DFT results

## tetragonal TiNb2CN2 [I4/mmm, no. 139]
DFT-r2SCAN results
V/N: 10.6 Å3/atom

## tetragonal TaHf3C2N2 [P4/mmm, no. 123]
DFT-PBEsol results
electron-phonon resistivity at 300 K: 18.9 uOhm cm

## tetragonal RuCaBa2O6 [I4/m, no. 87]
DFT (LDA) results
remark: not the ground state
magnetic moment per atom: 0.15 Bohr magnetons per atom

## tetragonal Ga2AuZr [P4/mmm, no. 123], at p = 1.5 GPa
SG4 results
remark: without LO-TO splitting
maximum zone-center phonon frequency (no LO-TO splitting): 236 cm⁻¹

## rhombohedral SrLiP [R-3m, no. 166]
PET-OMat-S (machine-learned potential) results
V/N: 26.9 Å3/atom

## ZrPtPdMg [F-43m]
PBEsol+DMFT results
largest persistent d-electron local moment in the paramagnet: 0.014 Bohr magnetons
largest equal-time local magnetic moment of any d shell: 0.698 Bohr magnetons
quasiparticle mass renormalisation: 1.005

## monoclinic InTl2KF4 [Pm, no. 6]
AM05 results
remark: doubtful: the cell and its end members may not have kept one structure
mixing energy relative to KTl3F4 and KIn3F4 in the Pm structure: -5.044 meV per atom

## tetragonal PbSrN2 [I-42d, no. 122]
DFT (LDA) results
V/N: 17.5 Å3/atom

## rhombohedral Cu3Rh2 [R-3m, no. 166]
LAK results
magnetic moment per atom: 0.45 Bohr magnetons per atom

## TiSi4C5 [I-4m2]
mBEEF results
remark: doubtful
hole effective mass m_h* harmonically averaged over directions: 0.608 m_e

## hexagonal ZnCsP [P-6m2, no. 187]
DFT-PBEsol results
elastic tensor component C13: 9.90 GPa
elastic tensor component C33: 63.91 GPa
elastic tensor component C44: 15.67 GPa
Voigt-Reuss-Hill Poisson ratio ν_VRH: 0.233
aggregate compressional wave velocity V_P: 3.950 km/s
transverse sound velocity v_t of the polycrystalline aggregate: 2.332 km/s

## AlLaRu2Ge2 [P4mm]
DFT-r2SCAN results
ρ_calc: 7.196 g/cm^3
average distance from each atom to its closest neighbor: 2.579 angstrom
cell parameter a: 4.295 angstrom
c: 6.422 angstrom
mean bond length between the Al site and its 10 nearest neighbours: 2.911 angstrom

## cubic PbHgCs2Cl6 [Fm-3m, no. 225]
DFT-PBEsol results
softest optical mode frequency at q = 0 (negative if unstable): -35.97 cm⁻¹

## In2GaN3 [P-3m1], at 15 GPa
DD-r2SCANH results
computed smallest valence-to-conduction band gap at the same k-point: 2.410 eV

## Ca2Au2PSb [P3m1], at 3 GPa
DFT-r2SCAN results
cell parameter a: 4.439 angstrom
c: 7.775 angstrom
ρ_calc: 7.843 g/cm^3
average distance from each atom to its closest neighbor: 2.757 angstrom
shortest P nearest-neighbour distance: 2.570 angstrom
longest center-to-vertex distance in the P coordination polyhedron: 2.570 angstrom

## CoPt5 [P4/mmm]
DFT-HSE06 results
computed bandgap energy: 0.00 eV

## orthorhombic GaTa3C [Cmcm, no. 63]
optB88-vdW results
average DOS within approximately ±0.2 eV of the Fermi level: 0.386 states/eV per atom

## orthorhombic MoSnS4 [Amm2, no. 38]
HSE06+D3(BJ) results
average DOS within approximately ±0.2 eV of the Fermi level: 0.232 states/eV per atom

## TiSi3C4 [Amm2]
WC results
computed bandgap energy: 1.40 eV

## tetragonal Zn2Cu4HfMg [P4/mmm, no. 123]
GAM results
computed bandgap energy: 0.00 eV

## trigonal Al2In4PN5 [P3m1, no. 156]
r2SCAN+rVV10 results
heat of formation: -0.38 eV/atom

## tetragonal VHfO4 [I41md, no. 109]
DFT-PBEsol results
computed bandgap energy: 0.00 eV

## orthorhombic AlB2PAs2 [Imm2, no. 44], +3.6% strain applied along the [010] axis
DFT-HSE06 results
computed bandgap energy: 1.18 eV

## rhombohedral CaPbF6 (calcium hexafluoroplumbate) [R-3, no. 148]
DFT-PBEsol results
remark: doubtful: it relaxed to a cell whose proportions differ from the given one's by over 8%
heat of formation: -2.69 eV/atom

## tetragonal Ca4GeAs [P4/mmm, no. 123], lattice fixed to that of Ca4SnAs
DFT-PBEsol results
ρ_0 × λ (∥ c): 26.23 10⁻¹⁶ Ω m²

## AlB2-type zirconium diboride [P6/mmm, no. 191], -2.4% strain applied along the [1-100] axis
DFT (LDA) results
V/N: 9.7 Å3/atom
expt.: unstrained ZrB2 (P6/mmm): volume 10.18 Å³/atom (diffraction)

## tetragonal AlCuOs [P4/nmm, no. 129]
DFT-PBEsol results
average DOS within approximately ±0.2 eV of the Fermi level: 0.501 states/eV per atom
Voigt–Reuss–Hill shear modulus: 103.3 GPa
isotropic Young's modulus in the Voigt–Reuss–Hill (VRH) scheme: 264.7 GPa
elastic tensor component C11: 371.2 GPa
elastic tensor component C12: 131.0 GPa
elastic tensor component C13: 162.6 GPa

## triclinic Cu3Ni3Ru3Nb2Ta [P-1, no. 2]
SevenNet-0 (machine-learned potential) results
remark: doubtful: it relaxed to a cell whose proportions differ from the given one's by over 8%
V/N: 13.8 Å3/atom

## tetragonal Ni2LaGe2 [I4/mmm, no. 139]
DFT (LDA) results
average DOS within approximately ±0.2 eV of the Fermi level: 0.801 states/eV per atom

## hexagonal Ir3Co2Ti3 [P-62m, no. 189]
DFT-PBEsol results
softest optical mode frequency at q = 0 (negative if unstable): 86.56 cm⁻¹

## tetragonal InLa2Te [P4/mmm, no. 123]
DFT-PBEsol results
ρ_0 × λ (∥ c): 18.38 10⁻¹⁶ Ω m²

## SrHfAu2 [P4/mmm]
DFT-PBEsol results
average DOS within approximately ±0.2 eV of the Fermi level: 0.766 states/eV per atom